Computed values

At the PBEsol level, hexagonal Li-Au compound LiAu2 (P6/mmm) shows a density of states within about 0.2 eV of the Fermi level of 0.260 states/eV per atom and a mean Fermi velocity of 11.72 10⁵ m/s.
According to LDA, cubic Bi (Im-3m) has a density of states within about 0.2 eV of the Fermi level of 0.632 states/eV per atom and a mean Fermi velocity of 13.86 10⁵ m/s.
At the revTPSS level, CsCl-type IrAl (remark: doubtful) shows a density of states within about 0.2 eV of the Fermi level of 0.222 states/eV per atom.
At the PBEsol level, cubic Eu-Pb compound EuPb3 (Pm-3m) (remark: not the ground state; doubtful) shows a density of states within about 0.2 eV of the Fermi level of 0.532 states/eV per atom, a mean Fermi velocity of 3.265 10⁵ m/s and a spin polarisation near the Fermi level of 29.34 %.
According to WC, L12 LuAl3 (-1% biaxial strain in the (001) plane) has a density of states within about 0.2 eV of the Fermi level of 0.326 states/eV per atom.
At the PBE level, tetragonal WAs (tungsten arsenide) (I41md) shows a density of states within about 0.2 eV of the Fermi level of 0.674 states/eV per atom and a mean Fermi velocity of 3.839 10⁵ m/s.
At the LDA level, a free-standing 2D crystal of ReSeTe shows a density of states within about 0.2 eV of the Fermi level of 1.133 states/eV per atom.
According to r²SCAN+D3(BJ), Ag3Al5 (P4/mmm) (+3% biaxial strain in the (001) plane) has a density of states within about 0.2 eV of the Fermi level of 0.331 states/eV per atom.
At the vdW-DF2 level, tetragonal Pt6PbSb (platinum lead antimonide) (P4/mmm) shows a density of states within about 0.2 eV of the Fermi level of 0.546 states/eV per atom.
According to PBE, tetragonal SmB5P (P4mm) has a density of states within about 0.2 eV of the Fermi level of 1.082 states/eV per atom, a spin polarisation near the Fermi level of 76.46 % and a largest spin moment on one atom of 5.515 μB.
At the PBE level, orthorhombic ordered TiVSi1.5Ge0.5 (Pmm2) shows a density of states within about 0.2 eV of the Fermi level of 0.645 states/eV per atom.
According to LDA, rhombohedral ordered Ge0.125Si0.875 (R3) (-4.5% biaxial strain in the (0001) plane) has a density of states within about 0.2 eV of the Fermi level of 0.174 states/eV per atom.
At the PBEsol level, cubic CoH (cobalt hydride) (Fm-3m) shows a density of states within about 0.2 eV of the Fermi level of 0.602 states/eV per atom, a mean Fermi velocity of 3.666 10⁵ m/s, a spin polarisation near the Fermi level of -56.46 % and a largest spin moment on one atom of 1.193 μB. In the lab, CoH (Fm-3m) shows an ordered moment of 1.3 μB (powder, for Co).
At the PBE level, orthorhombic Mn-Co-Pd-Fe compound MnCoPd3Fe3 (Pmm2) shows a density of states within about 0.2 eV of the Fermi level of 0.900 states/eV per atom, a spin polarisation near the Fermi level of -66.54 % and a largest spin moment on one atom of 3.653 μB.
At the PBEsol level, hexagonal GaGe (gallium germanide) (P63/mmc) shows a density of states within about 0.2 eV of the Fermi level of 0.455 states/eV per atom and a mean Fermi velocity of 11.41 10⁵ m/s.
At the PBE level, monoclinic RuNi3N (ruthenium nickel nitride) (C2/m) shows a density of states within about 0.2 eV of the Fermi level of 0.794 states/eV per atom.